Relaxed structures from a DFT study of N on O's site in PbZrO3 (Pbam)

They can include metastable forms and reference structures, such as a clean host or a free molecule. Learned potentials proposed many of the starting structures, and made any amorphous part.

A periodic cell (NO47Pb16Zr16, charge +2, atomic moments summing to 0.8 μB), relaxed in r2SCAN with forces of up to 0.26 eV/Å left:
80
Lattice="-5.9157 0 8.2202 5.9157 0 8.2202 0 11.8259 0" pbc="T T T"
O 0.238 2.66 1.919
O -0.319 9.122 1.886
Zr 1.396 4.42 2.048
Zr -1.472 7.373 2.053
O -0.012 5.928 2.192
O -1.223 1.505 4.048
O 1.175 10.306 4.037
O 1.592 4.03 4.122
Pb 1.761 7.258 4.127
O -1.691 7.775 4.111
Pb 1.177 1.657 4.249
Pb -1.867 4.531 4.18
Pb -1.298 10.221 4.283
O -2.988 5.911 5.78
O 2.926 5.892 5.789
O -0.046 5.897 5.915
Zr -1.578 1.445 6.134
Zr 1.526 10.384 6.108
O -2.966 11.778 6.06
O -0.028 11.814 6.143
O 2.989 11.79 6.124
Zr 4.368 1.482 6.197
Zr 1.394 4.461 6.186
Zr -1.462 7.355 6.178
Zr -4.426 10.34 6.223
O -2.818 3.076 6.286
O -0.239 9.018 6.256
O 0.136 2.821 6.363
O -3.157 8.738 6.411
O 2.733 8.734 6.35
O 3.057 3.038 6.466
Pb -4.674 1.514 8.139
Pb 4.112 4.5 8.133
Pb -4.21 7.297 8.125
Pb -1.158 10.338 8.126
Pb 4.529 10.351 8.14
O -1.334 1.236 8.236
Pb 1.114 1.498 8.175
Pb -1.751 4.322 8.21
O -4.161 4.723 8.22
O 1.738 4.824 8.218
O -1.801 7.02 8.215
O 4.072 7.083 8.223
Pb 1.692 7.551 8.217
O 1.234 10.486 8.22
O 4.801 1.065 8.283
O -4.828 10.73 8.275
O 0.081 2.895 10.014
O 3.038 3.056 10.017
O -3.25 8.604 10.034
O -2.701 3.246 10.114
O 2.678 8.657 10.106
O -0.253 9.045 10.146
Zr 4.279 1.591 10.242
Zr -4.447 10.135 10.232
Zr -1.535 1.512 10.289
Zr 1.365 4.47 10.272
Zr -1.458 7.4 10.266
Zr 1.563 10.405 10.28
O 3.165 11.69 10.332
N -3.616 0.485 10.364
O -0.057 5.919 10.432
O -2.593 11.378 10.377
O 0.132 0.111 10.566
O -3.028 5.914 10.723
O 2.96 5.889 10.676
Pb -1.803 4.452 12.212
O -1.393 1.765 12.349
O 1.545 4.107 12.316
Pb 1.75 7.435 12.252
O -1.655 7.741 12.331
Pb 1.114 1.431 12.387
O 1.364 10.041 12.352
Pb -1.086 10.247 12.36
O 0.027 0.041 14.058
Zr 1.365 4.434 14.358
O -0.032 5.929 14.359
Zr -1.464 7.388 14.369
O 0.099 2.856 14.6
O -0.227 9.023 14.575

A periodic cell (NO47Pb16Zr16, charge +5), relaxed in r2SCAN with forces of up to 0.22 eV/Å left:
80
Lattice="-5.9157 0 8.2202 5.9157 0 8.2202 0 11.8259 0" pbc="T T T"
O -0.268 9.171 1.932
O 0.217 2.603 2.01
Zr 1.388 4.415 2.027
Zr -1.4 7.333 1.986
O 0.013 5.905 2.256
Pb 1.924 1.684 3.841
Pb -1.667 9.981 3.78
O 1.691 4.099 4.102
Pb 1.766 7.269 4.134
O -1.64 7.683 4.086
O 1.451 10.048 4.058
O -1.201 1.306 4.154
Pb -1.819 4.666 4.175
N -0.295 0.376 4.287
O -0.098 0.094 5.534
O 2.978 5.868 5.829
O -2.991 5.957 5.776
O -0.015 5.909 5.912
O 2.888 0.04 6.06
O -3.033 0.14 6.065
Zr 1.384 4.422 6.147
Zr 1.59 10.253 6.079
Zr 4.379 1.458 6.175
Zr -1.406 7.41 6.164
Zr -4.36 10.368 6.184
Zr -1.641 1.629 6.394
O 0.14 2.775 6.383
O -2.817 3.163 6.356
O 2.791 8.712 6.362
O -3.085 8.785 6.427
O -0.165 9.035 6.374
O 3.076 3.033 6.457
Pb 4.131 4.53 8.018
Pb 1.335 1.568 8.117
Pb -4.159 7.344 8.079
Pb 4.657 10.273 8.144
O 1.155 10.759 8.146
O -1.165 1.028 8.213
O 4.793 1.089 8.241
Pb -4.607 1.465 8.201
O -4.201 4.712 8.22
O 1.761 4.838 8.187
O -1.76 7.005 8.187
O 4.147 7.109 8.201
Pb 1.724 7.388 8.23
Pb -1.221 10.228 8.188
O -4.819 10.772 8.269
Pb -1.759 4.535 8.384
O -3.088 8.711 9.931
O 0.113 2.872 9.963
O 3.05 3.048 9.95
O -0.121 8.991 10.019
Zr 4.299 1.609 10.105
O -2.858 2.973 10.129
Zr -1.41 1.466 10.236
O 2.836 8.797 10.175
Zr 1.512 10.412 10.18
Zr 1.402 4.444 10.268
O 0 5.918 10.349
Zr -1.4 7.396 10.264
Zr -4.268 10.207 10.267
O -3.093 0.089 10.36
O 3.178 11.727 10.373
O -2.927 5.822 10.54
O 2.979 5.93 10.613
O 0.037 0.011 10.679
Pb 1.732 7.4 12.24
O -1.536 1.753 12.325
O 1.609 4.132 12.299
Pb -1.751 4.533 12.284
O -1.639 7.664 12.291
O 1.48 10.08 12.325
Pb -1.105 10.382 12.357
Pb 1.225 1.435 12.508
O -0.022 11.814 13.987
Zr 1.377 4.446 14.348
O -0.041 5.902 14.31
Zr -1.411 7.41 14.331
O 0.192 2.763 14.49
O -0.142 9.014 14.543

A periodic cell (NO47Pb16Zr16, charge +4, atomic moments summing to 0.8 μB), relaxed in r2SCAN with forces of up to 0.14 eV/Å left:
80
Lattice="-5.9157 0 8.2202 5.9157 0 8.2202 0 11.8259 0" pbc="T T T"
O 0.236 2.616 2.001
Zr 1.395 4.416 2.03
Zr -1.402 7.356 2.003
O -0.29 9.19 1.952
O 0.015 5.914 2.208
Pb 1.88 1.677 3.91
Pb -1.676 10.042 3.86
O -1.253 1.363 4.122
O 1.671 4.133 4.104
Pb 1.777 7.281 4.142
O -1.639 7.655 4.091
O 1.466 10.021 4.057
N -0.286 0.384 4.18
Pb -1.812 4.658 4.177
O -0.095 0.062 5.496
O -2.995 5.942 5.786
O 2.981 5.882 5.833
O -0.023 5.903 5.93
O 2.926 0.021 6.062
O -3.065 0.126 6.128
Zr 1.565 10.285 6.069
Zr 4.392 1.458 6.183
Zr 1.388 4.434 6.154
Zr -1.411 7.404 6.163
Zr -4.379 10.362 6.198
Zr -1.606 1.578 6.321
O -2.79 3.136 6.321
O 0.148 2.808 6.422
O 3.097 3.047 6.423
O 2.783 8.729 6.36
O -3.09 8.78 6.426
O -0.155 9.007 6.394
Pb 4.138 4.543 8.031
Pb 1.308 1.575 8.138
Pb -4.157 7.327 8.087
O 1.15 10.75 8.145
O -1.154 1.039 8.194
Pb -4.585 1.458 8.191
O -4.178 4.703 8.213
O 1.778 4.832 8.194
O -1.771 7 8.192
O 4.147 7.109 8.205
Pb 1.725 7.424 8.221
Pb -1.222 10.235 8.189
Pb 4.629 10.302 8.155
O 4.806 1.089 8.251
Pb -1.746 4.487 8.336
O -4.837 10.763 8.277
O 0.123 2.87 9.947
O -3.102 8.716 9.933
O 3.061 3.04 9.976
O -0.136 8.989 10.019
Zr 4.312 1.603 10.141
O -2.819 3.014 10.115
O 2.788 8.752 10.148
Zr -1.43 1.465 10.234
Zr 1.513 10.408 10.183
Zr 1.407 4.447 10.265
Zr -1.409 7.385 10.259
Zr -4.285 10.212 10.27
O 3.19 11.689 10.342
O -3.102 0.097 10.368
O 0.007 5.924 10.364
O 0.03 0.002 10.645
O -2.937 5.845 10.56
O 2.984 5.917 10.618
Pb 1.743 7.404 12.218
O -1.437 1.757 12.324
O 1.597 4.123 12.298
Pb -1.761 4.522 12.284
O -1.642 7.679 12.294
O 1.468 10.083 12.324
Pb -1.11 10.38 12.356
Pb 1.19 1.451 12.497
O -0.026 11.801 13.999
Zr 1.39 4.443 14.348
O -0.048 5.888 14.32
Zr -1.416 7.411 14.338
O 0.215 2.753 14.512
O -0.151 9.009 14.549

A periodic cell (NO47Pb16Zr16, atomic moments summing to 0.7 μB), relaxed in r2SCAN:
80
Lattice="-5.9157 0 8.2202 5.9157 0 8.2202 0 11.8259 0" pbc="T T T"
O 0.145 2.863 1.808
O -0.242 9.055 1.827
Zr 1.472 4.381 2.059
N 0.033 5.971 2.302
O 0.01 0.032 2.432
Pb 1.719 7.317 4.022
O -1.34 1.836 4.114
O 1.684 4.036 4.124
Pb -1.74 4.544 4.108
O -1.719 7.814 4.116
O 1.309 10.002 4.109
Pb -1.182 10.409 4.081
Pb 1.145 1.457 4.17
O -2.98 5.916 5.767
O 2.885 5.976 5.769
O -0.043 11.815 5.787
O -3.011 0.037 6.024
O 2.888 0.064 6.034
O -0.062 5.886 5.96
Zr -1.559 1.479 6.164
Zr 4.361 1.474 6.172
Zr 1.406 4.465 6.163
Zr -1.459 7.407 6.159
Zr -4.404 10.353 6.166
Zr 1.51 10.357 6.154
O 0.204 2.803 6.386
O -2.783 3.097 6.423
O 3.198 3.17 6.378
O -3.162 8.745 6.414
O -0.18 8.988 6.421
O 2.804 8.805 6.458
O -1.177 1.133 8.217
O 4.728 1.147 8.22
Pb -4.716 1.519 8.201
Pb 1.201 1.539 8.223
Pb -1.736 4.385 8.207
O -4.114 4.78 8.218
O 1.775 4.786 8.207
O -1.805 7.058 8.213
O 4.078 7.057 8.222
Pb 1.7 7.458 8.186
Pb -1.241 10.311 8.207
Pb 4.679 10.332 8.177
O -4.76 10.706 8.22
O 1.139 10.709 8.221
Pb 4.17 4.438 8.251
Pb -4.214 7.399 8.253
O 0.162 2.849 10.007
O -2.751 3.082 10.007
O 3.108 3.082 10.021
O 2.659 8.712 10.038
O -3.206 8.709 10.052
O -0.264 9.065 10.057
Zr -1.523 1.462 10.282
Zr 4.366 1.492 10.286
Zr 1.414 4.445 10.286
Zr -1.437 7.384 10.274
Zr 4.421 7.462 10.27
Zr -4.393 10.374 10.278
Zr 1.503 10.4 10.27
O 0.033 5.968 10.384
O -2.931 11.799 10.409
O 2.984 11.799 10.411
O -2.976 5.926 10.649
O 0.011 0.035 10.668
O 2.995 5.888 10.653
O -1.342 1.86 12.336
O 1.572 4.09 12.33
Pb 1.763 7.423 12.309
O -1.623 7.758 12.327
O 1.304 9.991 12.329
Pb -1.175 10.335 12.299
Pb 1.148 1.5 12.407
Pb -1.793 4.41 12.41
O -0.044 11.819 14.023
O -0.071 5.876 14.297
Zr 1.415 4.462 14.38
Zr -1.46 7.397 14.374
O 0.217 2.786 14.595
O -0.192 8.998 14.627

A periodic cell (NO47Pb16Zr16, charge -1), relaxed in r2SCAN with forces of up to 0.19 eV/Å left:
80
Lattice="-5.9157 0 8.2202 5.9157 0 8.2202 0 11.8259 0" pbc="T T T"
O 0.26 2.721 1.84
O -0.158 8.968 1.786
Zr 1.405 4.452 2.048
Zr -1.435 7.399 2.061
N -0.189 5.741 2.218
O -0.04 11.776 2.428
Pb -1.598 4.554 3.877
Pb 1.162 1.475 4.059
O -1.285 1.806 4.108
O 1.6 4.045 4.113
Pb 1.726 7.286 4.082
O -1.674 7.763 4.121
O 1.322 9.983 4.114
Pb -1.152 10.388 4.165
O -2.993 5.928 5.812
O 2.929 5.919 5.75
O 0.016 11.825 5.808
O 0.024 5.935 5.983
O -2.917 11.791 6.015
O 2.999 11.784 6.034
Zr -1.532 1.49 6.144
Zr 4.379 1.492 6.179
Zr 1.445 4.433 6.188
Zr -1.439 7.352 6.169
Zr -4.374 10.361 6.166
Zr 1.546 10.354 6.159
O 3.104 3.057 6.313
O 0.155 2.839 6.434
O -3.158 8.728 6.406
O 2.772 8.734 6.445
O -0.208 9.006 6.395
O -2.852 3.009 6.477
O -1.162 1.113 8.214
O 4.721 1.135 8.226
Pb -4.68 1.534 8.182
Pb 1.208 1.516 8.184
Pb -1.762 4.367 8.214
O 1.801 4.747 8.225
O -4.13 4.767 8.224
O -1.795 7.045 8.219
O 4.085 7.006 8.22
Pb -4.191 7.407 8.22
Pb 1.726 7.454 8.242
Pb -1.217 10.281 8.206
Pb 4.702 10.306 8.21
O -4.738 10.681 8.217
O 1.161 10.69 8.217
Pb 4.285 4.519 8.313
O 0.246 2.751 10.029
O -2.698 3.099 10.048
O -3.143 8.734 10.031
O 2.754 8.762 9.996
O -0.175 8.973 10.014
O 3.24 3.182 10.146
Zr -1.526 1.437 10.264
Zr 4.386 1.457 10.272
Zr 1.406 4.446 10.283
Zr -1.441 7.38 10.285
Zr -4.391 10.343 10.281
Zr 1.522 10.367 10.281
O -2.986 0.011 10.415
O 2.914 0.043 10.409
O -0.078 5.851 10.361
O -3.003 5.93 10.668
O 2.85 5.964 10.682
O -0.028 11.789 10.666
Pb 1.137 1.499 12.318
O -1.306 1.824 12.325
O 1.435 4.079 12.328
Pb -1.824 4.397 12.314
O -1.598 7.742 12.332
O 1.33 9.977 12.332
Pb 1.794 7.361 12.364
Pb -1.153 10.373 12.38
O 0.008 11.82 14.018
Zr 1.446 4.439 14.347
O -0.016 5.905 14.332
Zr -1.452 7.367 14.368
O 0.177 2.81 14.639
O -0.205 9.002 14.618

A periodic cell (NO95Pb32Zr32, charge -1), relaxed in r2SCAN:
160
Lattice="0 11.8259 -8.2202 0 -11.8259 -8.2202 -11.8314 0 -8.2202" pbc="T T T"
O -8.88 0 -22.45
Pb -10.665 1.456 -20.556
O -10.51 -1.836 -20.548
O -10.157 4.02 -20.535
O -5.915 0 -18.873
O -11.828 5.915 -18.741
O -8.87 -0.007 -18.642
Zr -10.406 -7.383 -18.499
Zr -10.295 -1.471 -18.491
Zr -7.454 1.464 -18.496
Zr -10.395 4.44 -18.494
O -9.07 -3.106 -18.261
O -11.639 -9.007 -18.245
O -6.108 -2.818 -18.249
O -11.65 2.825 -18.24
O -5.725 2.817 -18.249
O -8.686 3.084 -18.229
Pb -10.614 -10.322 -16.449
Pb -7.634 -7.446 -16.446
O -10.045 -7.037 -16.437
O -7.713 -4.774 -16.437
Pb -10.094 -4.405 -16.447
Pb -7.132 -1.532 -16.445
O -10.65 -1.147 -16.433
O -4.744 -1.125 -16.439
O -7.086 1.124 -16.439
O -1.181 1.148 -16.433
Pb -10.623 1.527 -16.44
Pb -4.7 1.53 -16.448
Pb -7.65 4.401 -16.437
O -10.059 4.779 -16.44
O -7.704 7.033 -16.434
Pb -10.074 7.452 -16.445
O -6.111 -2.81 -14.653
O -5.714 2.804 -14.653
O -11.615 -9.044 -14.611
O -8.637 -8.729 -14.638
O -9.089 -3.124 -14.602
O -3.153 -3.097 -14.625
O -11.635 2.818 -14.632
O -8.673 3.098 -14.624
O -2.731 3.131 -14.592
O -9.073 8.723 -14.63
Zr -7.446 -10.368 -14.39
Zr -10.413 -7.39 -14.393
Zr -4.494 -7.375 -14.39
Zr -7.342 -4.439 -14.361
Zr -10.294 -1.472 -14.372
Zr -4.383 -1.466 -14.383
Zr -7.447 1.464 -14.383
Zr -1.536 1.469 -14.373
Zr -10.408 4.447 -14.379
Zr -4.488 4.438 -14.36
Zr -7.337 7.373 -14.389
Zr -10.299 10.358 -14.384
O -5.911 -5.91 -14.261
O -5.923 5.905 -14.263
O -8.868 -0.005 -14.233
O -2.964 0.005 -14.232
O -8.853 -5.926 -13.968
O -2.955 -5.911 -13.999
O -11.823 0.013 -14.012
O -5.916 -0.002 -13.994
O -0.01 -0.017 -14.011
O -8.877 5.911 -13.999
O -2.983 5.929 -13.968
Pb -10.266 -4.597 -12.493
Pb -1.562 4.589 -12.504
Pb -4.763 -10.352 -12.332
O -7.245 -9.994 -12.326
O -4.286 -7.742 -12.328
Pb -7.714 -7.386 -12.335
Pb -1.812 -7.382 -12.328
Pb -4.139 -4.45 -12.327
O -7.388 -4.071 -12.332
O -1.626 -4.074 -12.326
O -4.599 -1.854 -12.33
O -10.535 -1.816 -12.327
Pb -7.067 -1.489 -12.323
Pb -1.156 -1.458 -12.318
Pb -10.674 1.456 -12.32
Pb -4.764 1.488 -12.324
O -1.294 1.813 -12.327
O -7.231 1.852 -12.33
O -10.205 4.072 -12.327
O -4.449 4.07 -12.331
Pb -7.692 4.448 -12.327
Pb -10.019 7.38 -12.327
Pb -4.116 7.381 -12.329
O -7.545 7.741 -12.328
O -4.586 9.993 -12.326
Pb -7.067 10.349 -12.33
O -8.873 -5.921 -10.661
O -2.956 -5.913 -10.654
O -5.915 0 -10.658
O -8.876 5.911 -10.654
O -2.96 5.921 -10.656
O 0.001 -0.01 -10.635
O -5.914 -5.907 -10.39
O 0 -5.914 -10.412
O -8.883 0.008 -10.43
O -2.948 -0.011 -10.43
O -5.918 5.905 -10.39
Zr -1.536 -10.356 -10.272
Zr -4.498 -7.371 -10.27
Zr -7.37 -4.444 -10.313
Zr -1.426 -4.444 -10.278
Zr -10.29 -1.485 -10.29
Zr -4.383 -1.468 -10.272
Zr -7.449 1.467 -10.272
Zr -1.541 1.483 -10.29
Zr -4.462 4.442 -10.313
Zr -7.333 7.368 -10.27
Zr -1.436 7.382 -10.274
Zr -4.378 10.361 -10.275
O -2.763 -8.724 -10.044
O -3.151 -3.099 -10.027
O -9.012 -3.046 -9.96
O -6.101 -2.822 -10.007
O -0.194 -2.82 -10.023
O -5.734 2.822 -10.005
O -2.824 3.04 -9.957
O -8.682 3.095 -10.028
O -3.146 8.74 -10.009
O -0.186 9.002 -10.023
Pb -1.735 -7.419 -8.23
O -4.116 -7.058 -8.216
O -1.786 -4.795 -8.217
Pb -4.196 -4.382 -8.223
Pb -7.144 -1.546 -8.241
Pb -1.217 -1.506 -8.227
O -10.658 -1.135 -8.22
O -4.734 -1.132 -8.222
O -7.099 1.13 -8.221
O -1.173 1.133 -8.22
Pb -4.686 1.544 -8.242
Pb -1.758 4.37 -8.226
O -4.128 4.79 -8.213
O -1.771 7.046 -8.22
Pb -4.18 7.423 -8.218
Pb -1.208 10.296 -8.22
O -3.188 -3.093 -6.423
O -6.12 -2.812 -6.407
O -0.208 -2.791 -6.395
O -5.707 2.808 -6.407
O -2.754 3.104 -6.409
O -0.192 9.004 -6.412
Zr -1.418 -4.438 -6.171
Zr -4.384 -1.461 -6.169
Zr -1.531 1.466 -6.165
Zr -1.422 7.378 -6.158
O -2.953 0 -6.011
O 0 5.911 -6.003
N -0.004 -5.919 -5.802
O -5.916 -0.002 -5.768
O -1.675 -4.021 -4.095
Pb -1.165 -1.457 -4.109
O -1.32 1.834 -4.109
O 0 0.009 -2.416
O -2.96 0.004 -2.203

A periodic cell (NO95Pb32Zr32, charge +1), relaxed in r2SCAN:
160
Lattice="0 11.8259 -8.2202 0 -11.8259 -8.2202 -11.8314 0 -8.2202" pbc="T T T"
O -8.932 0.062 -22.43
O -10.499 -1.832 -20.545
Pb -10.68 1.345 -20.534
O -11.83 0.002 -18.898
O -5.956 -0.019 -18.861
O -8.895 0.023 -18.651
Zr -10.402 -7.391 -18.495
Zr -10.297 -1.482 -18.489
Zr -7.445 1.456 -18.494
Zr -10.418 4.46 -18.513
O -8.646 3.144 -18.373
O -9.012 -3.048 -18.27
O -11.632 2.815 -18.296
O -11.656 -8.996 -18.239
O -6.08 -2.844 -18.225
O -5.75 2.823 -18.241
Pb -10.616 -10.399 -16.541
Pb -7.563 -7.405 -16.502
Pb -10.168 -4.415 -16.502
Pb -7.112 -1.433 -16.528
Pb -4.686 1.549 -16.465
Pb -7.684 4.444 -16.463
Pb -10.043 7.404 -16.498
O -10.008 -7.016 -16.392
O -7.783 -4.843 -16.384
O -10.641 -1.155 -16.434
O -4.763 -1.085 -16.439
O -7.105 1.131 -16.441
O -1.184 1.138 -16.44
Pb -10.636 1.546 -16.446
O -10.099 4.676 -16.435
O -7.641 7.11 -16.436
O -3.109 -3.037 -14.682
O -11.545 -9.176 -14.62
O -9.121 -3.225 -14.567
O -6.047 -2.833 -14.644
O -11.627 2.787 -14.607
O -5.682 2.758 -14.617
O -8.662 3.115 -14.573
O -9.033 8.76 -14.619
O -8.576 -8.589 -14.538
O -2.67 3.191 -14.534
Zr -7.452 -10.361 -14.403
Zr -10.46 -7.553 -14.421
Zr -4.559 -7.34 -14.389
Zr -7.278 -4.305 -14.418
Zr -10.293 -1.496 -14.394
Zr -4.357 -1.439 -14.379
Zr -7.456 1.472 -14.377
Zr -1.536 1.462 -14.39
Zr -10.434 4.449 -14.375
Zr -4.503 4.452 -14.383
Zr -7.342 7.384 -14.376
Zr -10.301 10.34 -14.378
O -6.141 -6.026 -14.319
O -11.16 -5.416 -14.281
O -8.865 -0.025 -14.224
O -2.994 0.058 -14.238
O -6.01 5.835 -14.245
O -3.049 -5.865 -14.019
O -11.814 -0.004 -14.004
O -5.949 -0.032 -13.962
O -0.04 -0.037 -13.951
O -8.925 5.942 -14.036
O -3.12 6.019 -14.007
Pb -4.738 -10.331 -12.372
O -10.076 -7.463 -12.393
Pb -1.839 -7.429 -12.362
O -7.682 -4.376 -12.398
Pb -10.677 1.469 -12.368
Pb -7.712 4.449 -12.375
Pb -1.766 4.417 -12.375
O -7.208 -9.938 -12.33
O -4.37 -7.727 -12.344
Pb -4.098 -4.439 -12.27
O -1.67 -4.085 -12.331
O -10.527 -1.869 -12.327
O -4.547 -1.828 -12.337
Pb -1.175 -1.475 -12.307
Pb -7.062 -1.362 -12.263
Pb -4.757 1.507 -12.349
O -7.235 1.844 -12.324
O -1.323 1.852 -12.334
O -10.228 4.1 -12.318
O -4.396 4.095 -12.321
Pb -4.155 7.349 -12.344
Pb -10.033 7.366 -12.331
O -7.536 7.715 -12.311
O -4.585 10.011 -12.328
Pb -7.067 10.341 -12.345
Pb -7.629 -7.536 -12.202
Pb -10.12 -4.334 -12.123
O -2.986 -5.899 -10.655
O -5.935 -0.016 -10.676
O -11.815 0.009 -10.643
O -8.911 5.941 -10.634
O -3.049 5.982 -10.6
O -5.942 -5.953 -10.402
O -8.932 -5.858 -10.375
O -0.007 -5.918 -10.379
O -8.857 -0.009 -10.445
O -2.955 0.001 -10.425
O -0.039 5.895 -10.436
Zr -1.547 -10.349 -10.282
Zr -4.474 -7.396 -10.262
Zr -7.327 -4.478 -10.299
Zr -1.425 -4.453 -10.283
Zr -4.363 -1.471 -10.283
Zr -10.31 -1.444 -10.275
Zr -7.452 1.492 -10.268
Zr -1.547 1.483 -10.288
Zr -4.498 4.45 -10.282
O -5.989 5.861 -10.342
Zr -7.358 7.384 -10.259
Zr -1.445 7.369 -10.274
Zr -4.367 10.368 -10.284
O -2.818 -8.769 -10.157
O -9.055 -3.074 -10.078
O -6.121 -2.821 -10.101
O -3.157 -3.109 -10.028
O -0.194 -2.821 -10.048
O -5.736 2.802 -9.999
O -8.699 3.095 -10.042
O -2.814 3.064 -9.984
O -3.103 8.786 -9.972
O -0.154 8.96 -10.01
Pb -4.151 7.441 -8.256
Pb -1.667 -7.356 -8.207
O -4.135 -7.09 -8.213
O -1.769 -4.779 -8.218
Pb -4.161 -4.399 -8.171
Pb -7.119 -1.565 -8.245
Pb -1.236 -1.533 -8.197
O -4.75 -1.165 -8.228
O -10.648 -1.123 -8.217
O -7.125 1.134 -8.215
O -1.162 1.159 -8.225
Pb -4.68 1.545 -8.221
Pb -1.77 4.38 -8.2
O -4.153 4.754 -8.205
O -1.781 7.026 -8.215
Pb -1.236 10.251 -8.234
O -3.115 -3.073 -6.416
O -6.079 -2.837 -6.383
O -0.253 -2.733 -6.389
O -5.692 2.777 -6.412
O -2.765 3.112 -6.354
O -0.174 8.981 -6.415
Zr -4.377 -1.475 -6.166
Zr -1.535 1.472 -6.167
Zr -1.436 7.379 -6.167
N -0.466 -6.412 -6.076
Zr -1.404 -4.473 -6.147
O -2.956 0.002 -6.023
O -0.069 5.866 -6
O -5.946 -0.004 -5.784
Pb -1.17 -1.47 -4.183
O -1.617 -4.101 -4.111
O -1.305 1.826 -4.12
O -2.965 0.006 -2.201

A periodic cell (NO95Pb32Zr32, charge +3, atomic moments summing to 1.5 μB), relaxed in r2SCAN with forces of up to 0.14 eV/Å left:
160
Lattice="0 11.8259 -8.2202 0 -11.8259 -8.2202 -11.8314 0 -8.2202" pbc="T T T"
O -8.91 0.015 -22.432
O -10.507 -1.86 -20.542
Pb -10.667 1.291 -20.485
O -5.966 -0.058 -18.839
O -8.922 0.018 -18.68
Zr -10.396 -7.404 -18.48
Zr -10.3 -1.504 -18.494
Zr -7.442 1.425 -18.507
Zr -10.423 4.448 -18.535
O -8.629 3.132 -18.384
O -9.005 -3.065 -18.253
O -11.594 2.771 -18.349
O -5.731 2.793 -18.277
O -11.652 -9.016 -18.24
O -6.079 -2.863 -18.246
Pb -10.129 -4.395 -16.569
Pb -7.097 -1.455 -16.527
Pb -4.684 1.512 -16.453
Pb -7.696 4.415 -16.472
O -9.997 -7.025 -16.359
O -7.756 -4.847 -16.394
O -10.638 -1.154 -16.438
O -4.754 -1.114 -16.441
O -7.116 1.135 -16.444
O -1.178 1.108 -16.444
Pb -10.619 1.531 -16.45
O -10.117 4.643 -16.448
O -7.65 7.1 -16.435
Pb -10.055 7.381 -16.446
O -3.102 -3.059 -14.688
O -11.562 -9.173 -14.629
O -8.522 -8.671 -14.604
O -9.114 -3.24 -14.571
O -6.037 -2.857 -14.645
O -11.598 2.743 -14.558
O -5.68 2.739 -14.586
O -8.658 3.103 -14.566
O -2.695 3.138 -14.577
O -9.061 8.705 -14.592
Zr -10.274 -7.758 -14.445
Zr -4.565 -7.367 -14.392
Zr -7.273 -4.325 -14.416
Zr -10.301 -1.522 -14.395
Zr -4.358 -1.466 -14.38
Zr -7.464 1.446 -14.386
Zr -1.537 1.424 -14.391
Zr -10.426 4.426 -14.381
Zr -4.492 4.43 -14.393
Zr -7.328 7.366 -14.382
Zr -10.297 10.319 -14.377
O -6.13 -6.046 -14.326
O -11.135 -5.525 -14.263
O -8.877 -0.047 -14.217
O -3.01 0.039 -14.243
O -5.982 5.828 -14.222
O -8.921 5.917 -14.054
O -3.054 -5.881 -14.022
O -5.957 -0.056 -13.973
O -0.038 -0.067 -13.96
O -3.085 5.992 -13.984
O -10.051 -7.473 -12.432
Pb -1.811 -7.429 -12.441
O -7.659 -4.385 -12.388
Pb -10.666 1.489 -12.41
Pb -4.749 1.477 -12.392
Pb -7.715 4.398 -12.403
Pb -10.029 7.343 -12.369
Pb -4.733 -10.313 -12.347
O -7.207 -9.963 -12.333
O -4.35 -7.749 -12.34
Pb -4.085 -4.45 -12.281
O -1.659 -4.116 -12.327
O -10.532 -1.875 -12.325
O -4.538 -1.841 -12.337
Pb -1.178 -1.521 -12.326
Pb -7.072 -1.376 -12.289
O -7.252 1.818 -12.327
O -1.353 1.816 -12.338
O -10.214 4.088 -12.31
O -4.317 4.068 -12.32
Pb -1.868 4.329 -12.268
Pb -4.23 7.265 -12.27
O -7.543 7.691 -12.312
O -4.574 9.973 -12.331
Pb -7.08 10.279 -12.303
Pb -7.587 -7.514 -12.096
Pb -10.072 -4.294 -12.06
O -5.941 -0.044 -10.691
O -0.017 -0.032 -10.667
O -3.002 -5.899 -10.624
O -11.813 -0.013 -10.613
O -8.897 5.92 -10.597
O -3.036 5.95 -10.642
O -5.936 -5.975 -10.378
O -8.891 -5.916 -10.4
O -0.002 -5.938 -10.358
O -8.855 -0.032 -10.419
O -2.955 -0.008 -10.39
O -5.953 5.856 -10.368
O -0.035 5.882 -10.446
Zr -1.538 -10.37 -10.283
Zr -4.468 -7.42 -10.279
Zr -7.322 -4.49 -10.289
Zr -1.417 -4.483 -10.266
Zr -10.305 -1.461 -10.273
Zr -4.369 -1.473 -10.287
Zr -7.443 1.464 -10.271
Zr -1.541 1.462 -10.293
Zr -4.501 4.41 -10.258
Zr -7.348 7.359 -10.264
Zr -1.446 7.362 -10.295
Zr -4.364 10.346 -10.294
O -2.785 -8.758 -10.056
O -9.076 -3.133 -10.124
O -6.089 -2.864 -10.07
O -2.739 3.123 -10.093
O -3.148 -3.109 -10.016
O -0.188 -2.84 -10.032
O -5.738 2.792 -10.005
O -8.694 3.07 -10.019
O -3.11 8.754 -9.96
O -0.161 8.948 -10.029
Pb -10.616 1.359 -8.38
Pb -7.52 4.431 -8.358
Pb -1.743 -7.453 -8.271
Pb -4.234 -4.443 -8.33
Pb -7.129 -1.578 -8.255
Pb -1.22 -1.495 -8.252
O -4.139 -7.093 -8.216
O -1.784 -4.824 -8.207
O -10.635 -1.178 -8.218
O -4.787 -1.128 -8.23
O -7.075 1.085 -8.216
O -1.156 1.183 -8.228
Pb -4.667 1.498 -8.222
Pb -1.741 4.396 -8.186
O -4.131 4.699 -8.211
O -1.778 6.986 -8.223
Pb -4.146 7.439 -8.232
Pb -1.24 10.222 -8.233
O -3.182 -3.039 -6.512
O -6.104 -2.837 -6.386
O -0.244 -2.812 -6.427
O -5.648 2.725 -6.391
O -0.172 8.948 -6.413
O -2.72 3.135 -6.317
Zr -1.659 -4.269 -6.18
Zr -4.436 -1.439 -6.157
Zr -7.411 1.394 -6.172
Zr -1.542 1.45 -6.167
Zr -1.44 7.361 -6.169
N -0.341 -6.272 -6.044
O -2.99 0.012 -6.04
O -0.085 5.825 -6.008
O -0.01 -0.052 -5.792
O -5.948 -0.035 -5.756
O -1.644 -4.07 -4.12
Pb -1.17 -1.435 -4.106
O -1.313 1.799 -4.112
O -2.965 -0.006 -2.208
